Calculated properties

formula	symmetry	system	experiment	method	remark	result
K₂LiSbCl₆	Fm3̄m	-	-	r²SCAN	-	crystallographic density Dx 2.563 g/cm3; average distance from each atom to its closest neighbor 2.751 Å; unit-cell parameter a 10.28 Å; avg. NN distance at the Li site (6 neighbors) 2.516 Å
K3Ca2SbO6	Fddd	-3.6% uniaxial strain along [010]	-	MACE-MPA-0+D3(BJ) (machine-learned potential)	-	average volume per atom 14.7 Å3/atom
nickel silicide NiSi	Pmmn	uniaxial strain ∥ [001]: -1.5%	NiSi (Pnma): highest zone-centre phonon 398 cm⁻¹ (film, Raman scattering at room temperature)	GGA-PBEsol	without LO-TO splitting	maximum zone-center phonon frequency (no LO-TO splitting) 441 1/cm
tungsten molybdenum sulfide W₃MoS₈	Imm2	uniaxial strain ∥ [100]: -3%	-	LDA	-	average volume per atom 16.6 Å3/atom
alpha-CsPbBr₃	-	-1% equibiaxial strain in (111)	-	GW (G0W0 from PBE)	-	calculated Eg^dir 2.767 eV
titanium tungsten nitride TiWN	P4/nmm	-	-	GGA-PBEsol	-	ΔEf -0.41 eV per atom
4H-SiC	P63mc	+0.8% uniaxial strain along [1-100]	unstrained SiC (R3m): volume 10.35 Å³/atom (diffraction)	MACE-MPA-0 (machine-learned potential)	-	average volume per atom 10.6 Å3/atom
SnBiSbTe₄	-	sheet	-	LAK	-	CBM depth below vacuum 4.21 eV
SrZrTe6	-	sheet, -0.75% biaxial strain in its plane	-	AM05	-	density of electronic states g(E) within roughly 0.2 eV on either side of the Fermi level 0.367 states/eV per atom
zinc-blende InSb	F-43m	-	highest zone-centre phonon 179.5 cm⁻¹ (300 K, THz-TDS and far-FTIR reflectivity)	PW91	without LO-TO splitting	maximum zone-center phonon frequency (no LO-TO splitting) 165 1/cm
Ge₃Si₃P₄As₂	-	sheet, ε_biax = +1% in plane	-	HSE06@PBE	doubtful	CBM depth below vacuum 3.64 eV
cadmium zinc tin oxide CdZnSn₄O₁₀	Amm2	+1% equibiaxial strain in (010)	-	LDA	-	E_strained − E_unstrained 2.003 meV atom⁻¹; average in-plane normal stress (+ tensile, − compressive) 2.406 GPa
PtNi2	I4/mmm	+1.6% uniaxial strain along [110]	-	GGA-PBE	-	density of electronic states g(E) within roughly 0.2 eV on either side of the Fermi level 1.564 states/eV per atom; Fermi velocity averaged over the Fermi surface 2.831 10⁵ m/s; spin polarisation near the Fermi level -69.27 %; maximum local spin moment 0.708 Bohr magnetons; E_strained − E_unstrained 1.598 meV atom⁻¹; σ_uniaxial (tensile > 0) 2.798 GPa
NbWAsP₃	Cm	-	-	r²SCAN	-	calculated E_gap 0.00 eV
HfZrSSe₃	P3m1	-0.75% equibiaxial strain in (0001)	-	PBE+D3(BJ)	-	unit-cell parameter a 3.673 Å; lattice parameter c 11.99 Å; crystallographic density Dx 6.385 g/cm3; average distance from each atom to its closest neighbor 2.627 Å; minimum distance from Hf to its nearest neighbors 2.657 Å; maximum first-shell bond length around hafnium 2.658 Å
SiO₂	I4₁/amd	+1.5% equibiaxial strain in (100)	unstrained SiO2 (P3121): volume 12.58 Å³/atom (diffraction)	non-SCC DFTB (tight binding)	-	average volume per atom 8.4 Å3/atom
Mn3Co4	R-3m	-	-	MEAM (force field)	-	Voigt–Reuss–Hill shear modulus 63.87 GPa; modulus of elasticity (Hill average) 171.0 GPa; C11 276.4 GPa; C12 131.2 GPa; C13 123.0 GPa; C33 281.0 GPa
BaCeO₂F₂	R3m	+0.5% equibiaxial strain in (101̄0)	-	GGA-PBE	-	lattice parameter c 20.97 Å; crystallographic density Dx 5.658 g/cm3; average distance from each atom to its closest neighbor 2.353 Å; minimum distance from O to its nearest neighbors 2.062 Å; maximum first-shell bond length around oxygen 2.921 Å; lattice strain perpendicular to the (101̄0) planes -0.612 %
Tl-Bi compound TlBi	R3̄m	-	-	GGA-PBE	-	density of electronic states g(E) within roughly 0.2 eV on either side of the Fermi level 0.597 states/eV per atom
cesium platinum iodide Cs₂PtI₆	Fm3̄m	-	volume 38.59 Å³/atom (diffraction)	optB88-vdW	-	average volume per atom 41.9 Å3/atom
NbSnS₂Se₂	-	sheet	-	GGA-PBEsol	-	work function 5.51 eV
Mn-Fe-Pd compound Mn₂FePd₃	Cmmm	+5.4% [100]/[001] shear strain	-	LAK	-	density of electronic states g(E) within roughly 0.2 eV on either side of the Fermi level 0.456 states/eV per atom; spin polarisation near the Fermi level -49.92 %; maximum local spin moment 3.943 Bohr magnetons
TiVGeSi₃	C2	-	-	GGA-PBE	-	minimum distance from Ti to its nearest neighbors 2.542 Å; maximum first-shell bond length around titanium 2.816 Å
Mn2OTe	R-3m	-	-	GGA-PBEsol	-	crystallographic density Dx 6.991 g/cm3; average distance from each atom to its closest neighbor 2.359 Å; unit-cell parameter a 3.480 Å; lattice parameter c 17.22 Å; avg. NN distance at the O site (6 neighbors) 2.214 Å